DFT results

[MN12-SX] Sc4C3 (I-43d), As substituting for C, 1 in 12: computed widest band gap in the vicinity of the Fermi level = 0.885 eV, computed energy gap between occupied and unoccupied states = 0.000 eV
[DFT-r2SCAN] LaYP2 (P4/mmm), neutral La vacancy, 32-atom cell: mean outward relaxation of the nearest neighbours around the defect = 0.040 Å, maximum host-atom displacement Δr_max = 0.052 Å
[DFT-r2SCAN] RbKZnGe (No. 38): average electron effective mass = 0.69 m₀
[DFT-HSE06] KMnO4 (No. 62): cell length a = 9.115 Å, lattice parameter b = 5.895 Å, c-axis length = 7.501 Å, density ρ = 2.604 g/cc, mean nearest-neighbour (NN) spacing = 1.782 Å, shortest interatomic distance = 1.573 Å; vs experiment: a = 9.128, b = 5.728, c = 7.436 Å (diffraction, on the paper's own axes), density 2.7 g/cm³ (293 to 298 K)
[DFT-PBEsol] ScPd6Sn2(10-10) slab (No. 189), 6.5 Å thick layer (remark: doubtful): density of states within about 0.2 eV of the Fermi energy = 0.367 states/eV per atom
[DFT (LDA)] Cu7Al3 (No. 12): density of states within about 0.2 eV of the Fermi energy = 0.255 states/eV per atom
[DFT-HSE06] Ca4PBr5 (No. 12): cell length a = 18.32 Å, lattice parameter b = 4.226 Å, c-axis length = 8.339 Å, density ρ = 3.137 g/cc, mean nearest-neighbour (NN) spacing = 2.899 Å, lattice parameter β (conventional cell) = 104.3 °
[rev-vdW-DF2] orthorhombic Cu3AsS4, Sn-on-Cu substitution (site 2 of 2), 1/12 substitution: density of states within about 0.4 eV of the Fermi energy = 0.443 states/eV per atom